We ran DFT-PBE on cubic PPb2ScSe6 (Fm-3m) (remark: doubtful: it includes the strain energy of another functional's geometry) and found that its energy of formation is -0.31 eV per atom.
When orthorhombic Mo2Si6W (C222) is calculated with PET-OMAD-S+D3(BJ) (machine-learned potential), the energy of formation is -0.64 eV per atom.
We ran rev-vdW-DF2 on monoclinic Pb3Se3SnTe (Pm) and found that its energy of formation is -0.48 eV per atom.
When cubic BaLaO6Ru2 (Fm-3m) is calculated with DFT-PBE, the energy of formation is -1.89 eV per atom.
We ran RPBE on trigonal NTiW (P3m1) and found that its energy of formation is -0.79 eV per atom.
When cubic Ba2O6SnTi (Fm-3m) is calculated with DFT-PBEsol (remark: doubtful: it includes the strain energy of another functional's geometry), the energy of formation is -2.75 eV per atom.
When monoclinic AlIn2N3 (C2/m) is calculated with DFT-PBE, the energy of formation is 0.01 eV per atom.
We ran SevenNet-l3i5 (machine-learned potential) on hexagonal B2Ru3Zr (P6/mmm) and found that its energy of formation is -0.49 eV per atom.
When TaCrP (Pnma) is calculated with DFT-PBE, the energy of formation is -0.68 eV per atom.
We ran DFT (LDA) on orthorhombic In4PSb3 (Pmm2) and found that its energy of formation is -0.11 eV per atom.
We ran DFT-PBE on hexagonal AlInO3 (P63/mmc) and found that its energy of formation is -2.23 eV per atom.
When monoclinic GeO2Sn (Cm) is calculated with MACE-MPA-0 (machine-learned potential) (remark: doubtful: it includes the strain energy of another functional's geometry), the energy of formation is -1.20 eV per atom.
We ran DFT (LDA) on monoclinic HgNSe3 (C2/m) and found that its energy of formation is 0.36 eV per atom.
We ran rev-vdW-DF2 on Sn4SSe7 (Pm) and found that its energy of formation is -0.32 eV per atom.
We ran DFT-r2SCAN on cubic SrTiO3 (Pm-3m) and found that its energy of formation is -3.46 eV per atom. Experimentally, it has a formation enthalpy of -1671 kJ/mol (298 K, Kubaschewski's thermochemical tables).
When γ-H2Mg (starting space group Pbcn) is calculated with DFT-PBEsol, the energy of formation is -0.21 eV per atom. In experiments on H2Mg (rutile, P42/mnm), the formation enthalpy is -75.3 kJ/mol.